DFT results

crystal; space group; system; theory; remark; result; expt.
ordered In0.25Ga0.75P; R3m; As replacing P (As(P)) (site 1 of 4), substituted fraction x = 1/16; PBE0@PBE; -; "theoretical max. energy gap near E_F 2.395 eV; theoretical gap between the highest occupied and lowest unoccupied levels 2.395 eV"; -
Hf1 S4 Sn1(100) slab; P21; 6.2 Å thick; DFT (PBEsol); -; surface energy 0.3 J/m2; -
Ge1 Ni1 Pt1 Si1(010) slab; P21/m; 7.1 Å thick; optB88-vdW; -; electronic density of states near the Fermi level (within about 0.2 eV) 0.516 states/eV per atom; -
As1 Cu1 Na1; P63/mmc; neutral antisite Cu on the Na sublattice (Cu(Na)), 24-atom supercell, referenced to the pure elements; PET-MAD-S 1.6 (machine-learned potential); -; ΔE_f 2.0 eV; -
La1 Se4 Y3; Pm-3m; Sr replacing La (Sr(La)), 25% Sr doping; DFT (PBE); -; electronic density of states near the Fermi level (within about 0.4 eV) 0.523 states/eV per atom; -
L11 NiCu(10-10) slab; -; 5.0 Å thick; DFT (PBEsol); -; electron work function 4.9 eV; -
Ti2Ag; I4/mmm; (001) surface, 17.9 Å film; DFT-LDA; -; electronic density of states near the Fermi level (within about 0.2 eV) 1.284 states/eV per atom; -
Li6O2ClBr; P4/mmm; neutral O vacancy, 30-atom cell, from the pure elements; DFT (PBE); -; ΔE_f 6.5 eV; -
LiCoPO4; I-4; (100) surface, 4.8 Å film; DFT (PBEsol); -; conduction band minimum below the vacuum level 5.0 eV; -
Rb2AgSb; Cmcm; -; PET-OMat-S (machine-learned potential); -; formation energy from the elements -0.4 eV per atom; -
C2 Si1 W1; P3m1; Ga replacing Si (Ga(Si)) (site 2 of 3), substituted fraction x = 1/12; r2SCAN meta-GGA; -; electronic density of states near the Fermi level (within about 0.4 eV) 0.319 states/eV per atom; -
orthorhombic GeS; Pnma; sheet, 4 layers; DFT-LDA; -; conduction band minimum below the vacuum level 4.0 eV; GeS (Pnma): electron affinity 4.11 eV (photoemission ionisation energy minus band gap)
YLuS3; R32; -; DFT (PBE); -; m_e* 0.93 m0; -
Ca1 Mn1 Zn2(100) slab; P4/nmm; 4.0 Å thick; MACE-MPA-0 (machine-learned potential); -; surface energy 0.7 J/m2; -
B20-type MnGe(001) slab; -; 4.8 Å thick; MACE-MPA-0 (machine-learned potential); -; surface energy 1.1 J/m2; -
wurtzite MgTe(10-10) slab; P63mc; 4.0 Å thick; PET-OMAD-S (machine-learned potential); -; surface energy 0.3 J/m2; -
Mn1 O1 Te1 Zn1; P3m1; -; SevenNet-l3i5 (machine-learned potential); without LO-TO splitting; highest Γ-point phonon frequency 468 cm^-1; -
TiAgAl2; P4/mmm; (110) surface, 4.1 Å film; DFT (PBEsol); -; electronic density of states near the Fermi level (within about 0.2 eV) 0.829 states/eV per atom; -
Ca1 F4 Mg1; P4/mmm; -; HSE06@PBE; -; theoretical bandgap energy 8.3 eV; -
BAlP2; R3m; (11-20) surface, 5.3 Å film; DFT (PBE); -; IP 4.6 eV; -
Al4 Ba1; I4/mmm; neutral Al vacancy (V(Al)) (4-fold site), supercell size: 45 atoms, chemical potential limit: Al-rich; r2SCAN meta-GGA; doubtful; ΔE_f 1.3 eV; -
gamma-MoC; P-6m2; -; DFT (PBE); doubtful: it includes the strain energy of another functional's geometry; formation energy from the elements -0.2 eV per atom; formation enthalpy -8.4 kJ/mol, or -0.0435 eV/atom (simple hexagonal, 298 K)
Nb1 O4 Y1(001) slab; P2/c; 7.9 Å thick; PBE0@PBE; -; conduction band minimum below the vacuum level 2.5 eV; -
TaN; P63/mmc; -; DFT (PBEsol); -; "lattice parameter a 2.893 Å; c lattice constant 5.864 Å; ρ 15.24 g/cm3; nearest-neighbor distance averaged over all atoms 2.222 Å; separation of the closest pair of atoms 2.222 Å"; "a = 3.048, c = 4.918 Å (diffraction); TaN (hexagonal, P-62m): density 14.1 g/cm³ (directly measured, not X-ray density)"